First-principles data

Task: estimate the r²SCAN+rVV10 result for a neutral vacancy on the B sublattice in B2O6PbZr (R-3) (30-atom simulation cell).
Answer: calculated widest DOS gap near the Fermi level EF 3.009 eV and calculated energy gap between occupied and unoccupied states 0.238 eV

Task: estimate the DD-r²SCANH result for alpha-OsP4 (P21/c).
Answer: calculated widest DOS gap near the Fermi level EF 1.168 eV and calculated energy gap between occupied and unoccupied states 1.168 eV
As measured, OsP4 (P21/c) has a band gap of 0.4 eV (r, CdP4 type, powder, 300 to 500 K, thermal gap, twice the resistivity activation energy, resistivity vs temperature).

Q: What does HISS give for Cs6Li9S2Br13 (Cm) (close pair)?
A: The calculated widest DOS gap near the Fermi level EF is 4.311 eV and the calculated energy gap between occupied and unoccupied states is 4.311 eV.

Q: What does DFT-r2SCAN give for a neutral P interstitial in In2GaP3 (Pmn21) (24-atom cell)?
A: The calculated widest DOS gap near the Fermi level EF is 0.295 eV and the calculated energy gap between occupied and unoccupied states is 0.000 eV.

Task: estimate the DFT-HSE06 result for Se substituting for S (6-fold site) in BaMg2S3 (Immm) (on 1 of 27 sublattice sites).
Answer: calculated widest DOS gap near the Fermi level EF 2.893 eV and calculated energy gap between occupied and unoccupied states 2.893 eV

Q: What does DFT-r2SCAN give for a neutral vacancy on the Al sublattice (site 2 of 2) in YAM (P2_1/c) (60-atom simulation cell)?
A: The calculated widest DOS gap near the Fermi level EF is 3.278 eV and the calculated energy gap between occupied and unoccupied states is 1.142 eV.

Q: What does DFT-PBEsol give for a neutral O self-interstitial in CrHO2 (Cc) (32-atom simulation cell) (remark: doubtful: it relaxed to a cell whose proportions differ from the given one's by over 8%)?
A: The calculated widest DOS gap near the Fermi level EF is 1.173 eV and the calculated energy gap between occupied and unoccupied states is 1.173 eV.
In experiments on CrHO2 (phase not stated), the optical gap is 3.0 eV (n-type inner layer of passive film on Cr, pH 8.5 buffer, photocurrent spectroscopy).

Q: What does r²SCAN+rVV10 give for As substituting for Sc in wolframite-type scandium tantalate (on 1 of 4 sublattice sites)?
A: The calculated widest DOS gap near the Fermi level EF is 3.108 eV and the calculated energy gap between occupied and unoccupied states is 3.108 eV.

Task: estimate the DFT-HSE06 result for Ge substituting for In (site 1 of 2) in In2MnO6Zn (R3) (on 1 of 8 sublattice sites).
Answer: calculated widest DOS gap near the Fermi level EF 2.527 eV, calculated energy gap between occupied and unoccupied states 0.000 eV, net spin magnetic moment per cell 13 μ_B and highest spin magnetic moment among all atomic sites 3.299 μ_B

Task: estimate the vdW-DF2 result for S substituting for Se (site 8 of 8) in Ga3In5Se8 (Pm) (on 1 of 16 sublattice sites).
Answer: calculated widest DOS gap near the Fermi level EF 0.375 eV and calculated energy gap between occupied and unoccupied states 0.375 eV

Q: What does DD-RSH-CAM give for a neutral H interstitial in YScAs2O8 (I-4m2) (36-atom cell) (remark: doubtful)?
A: The calculated widest DOS gap near the Fermi level EF is 3.672 eV.

Task: estimate the DFT-HSE06 result for S substituting for O (next to 2 Al and 1 V) in aluminum vanadate (Pnc2) (on 1 of 16 sublattice sites).
Answer: calculated widest DOS gap near the Fermi level EF 2.585 eV and calculated energy gap between occupied and unoccupied states 2.585 eV

Q: What does DD-PBE0 give for Sc substituting for Mg (site 1 of 2) in magnesium orthosilicate (P-3m1) (on 1 of 8 sublattice sites)?
A: The calculated widest DOS gap near the Fermi level EF is 5.848 eV, the calculated energy gap between occupied and unoccupied states is 2.199 eV, the net spin magnetic moment per cell is 1 μ_B and the highest spin magnetic moment among all atomic sites is 0.730 μ_B.
As measured, undoped Mg2SiO4 (forsterite, olivine, Pnma) has a band gap of 8.8 eV (approximate).

Task: estimate the DFT-PBEsol result for F6MoSr (P312).
Answer: calculated widest DOS gap near the Fermi level EF 0.865 eV and calculated energy gap between occupied and unoccupied states 0.000 eV

Task: estimate the DFT-PBEsol result for a neutral vacancy on the P sublattice (site 2 of 5) in Al3GaInP5 (Cm) (30-atom simulation cell) (remark: doubtful: the moment doesn't fit the electron count, so bands are partly filled on this k-mesh).
Answer: calculated widest DOS gap near the Fermi level EF 0.417 eV and calculated energy gap between occupied and unoccupied states 0.000 eV

Q: What does DD-RSH-CAM give for Te substituting for I in H4INaO2 (P-1) (on 1 of 6 sublattice sites) (remark: doubtful)?
A: The calculated widest DOS gap near the Fermi level EF is 3.510 eV.

Task: estimate the DD-r²SCANH result for Te substituting for Br (site 1 of 2) in Br6ReTl2 (C2/m) (on 1 of 24 sublattice sites) (remark: not the ground state; doubtful).
Answer: calculated widest DOS gap near the Fermi level EF 1.031 eV, calculated energy gap between occupied and unoccupied states 1.031 eV, net spin magnetic moment per cell 9 μ_B and highest spin magnetic moment among all atomic sites 2.649 μ_B

Task: estimate the DFT-HSE06 result for GeSi4 (I-4m2).
Answer: calculated widest DOS gap near the Fermi level EF 1.081 eV and calculated energy gap between occupied and unoccupied states 1.081 eV
In the lab, Si0.8Ge0.2 (alloy, amorphous) shows an optical gap of 1.62 eV (film, hydrogenated (a-Si1-xGex:H), glow discharge).

Task: estimate the B1WC result for Ga7Te10 (R32).
Answer: calculated widest DOS gap near the Fermi level EF 1.718 eV and calculated energy gap between occupied and unoccupied states 1.718 eV

Task: estimate the DFT-HSE06 result for Ti substituting for Sb in Na2SbScTe4 (P2/m) (on 1 of 4 sublattice sites) (remark: doubtful).
Answer: calculated widest DOS gap near the Fermi level EF 1.605 eV and calculated energy gap between occupied and unoccupied states 1.605 eV

Task: estimate the DFT-HSE06 result for Cu substituting for Ti in cubic strontium titanate (on 1 of 7 sublattice sites) (remark: doubtful: the moment doesn't fit the electron count, so bands are partly filled on this k-mesh).
Answer: calculated widest DOS gap near the Fermi level EF 2.060 eV, calculated energy gap between occupied and unoccupied states 0.000 eV, net spin magnetic moment per cell 2.522 μ_B and highest spin magnetic moment among all atomic sites 1.060 μ_B
In the lab, undoped SrTiO3 (cubic perovskite, Pm-3m) shows a band gap of 3.2 eV.

Q: What does DD-r²SCANH give for Na substituting for Ag in AgCNO (Cmcm) (12.5% Na doping)?
A: The calculated widest DOS gap near the Fermi level EF is 4.554 eV and the calculated energy gap between occupied and unoccupied states is 4.554 eV.
Experiment gives undoped AgCNO (Cmcm) an optical gap of 4.0 eV (optical).

Task: estimate the r²SCANh result for a neutral vacancy on the In sublattice in magnesium indium selenide (P-42m) (28-atom simulation cell).
Answer: calculated widest DOS gap near the Fermi level EF 1.194 eV, calculated energy gap between occupied and unoccupied states 0.000 eV, net spin magnetic moment per cell 1 μ_B and highest spin magnetic moment among all atomic sites 0.155 μ_B

Task: estimate the DFT-PBEsol result for a neutral Mo vacancy in LiYMo3O8 (P3m1) (26-atom cell).
Answer: calculated widest DOS gap near the Fermi level EF 0.637 eV and calculated energy gap between occupied and unoccupied states 0.637 eV

Q: What does DFT-HSE06 give for S substituting for P in Na2PSe3 (Cmce) (on 1 of 4 sublattice sites)?
A: The calculated widest DOS gap near the Fermi level EF is 0.479 eV and the calculated energy gap between occupied and unoccupied states is 0.000 eV.

Task: estimate the DFT-HSE06 result for Al substituting for Co (site 2 of 2) in cobalt pyroborate (P-1) (on 1 of 8 sublattice sites).
Answer: calculated widest DOS gap near the Fermi level EF 1.979 eV, calculated energy gap between occupied and unoccupied states 1.979 eV, net spin magnetic moment per cell 20 μ_B and highest spin magnetic moment among all atomic sites 2.690 μ_B

Q: What does DFT-HSE06 give for a substitutional Pb atom in sulfur (P3_221) (on 1 of 54 sublattice sites) (remark: doubtful: it relaxed to a cell whose proportions differ from the given one's by over 8%)?
A: The calculated widest DOS gap near the Fermi level EF is 3.074 eV and the calculated energy gap between occupied and unoccupied states is 3.074 eV.
As measured, undoped S (native sulfur, Fddd) has a band gap of 2.6 eV (approximate).

Task: estimate the HSE03 result for a sheet of PdGeS3 (remark: doubtful: this method may have relaxed the cell to another structure than the given one).
Answer: calculated widest DOS gap near the Fermi level EF 2.619 eV and calculated energy gap between occupied and unoccupied states 2.619 eV

Q: What does HISS give for neutral antisite Nb on the Ag sublattice (site 2 of 3) in Ag6NbS8Ta (P-4m2) (32-atom simulation cell) (remark: doubtful)?
A: The calculated widest DOS gap near the Fermi level EF is 1.611 eV.

Task: estimate the DSH result for Au3O6Sc (P-1).
Answer: calculated widest DOS gap near the Fermi level EF 3.305 eV and calculated energy gap between occupied and unoccupied states 3.305 eV

Task: estimate the r²SCAN+rVV10 result for B substituting for Ge in chalcopyrite zinc germanium phosphide (I-42d) (on 1 of 8 sublattice sites).
Answer: calculated widest DOS gap near the Fermi level EF 1.356 eV and calculated energy gap between occupied and unoccupied states 0.000 eV
Measurements on undoped ZnGeP2 (I-42d) find a band gap of 2.0 eV (single crystal, absorption edge and electroreflectance).

Task: estimate the DFT-r2SCAN result for Cl substituting for S (site 5 of 5) in HgPb2S5Sn2 (Cm) (on 1 of 15 sublattice sites).
Answer: calculated widest DOS gap near the Fermi level EF 0.545 eV and calculated energy gap between occupied and unoccupied states 0.000 eV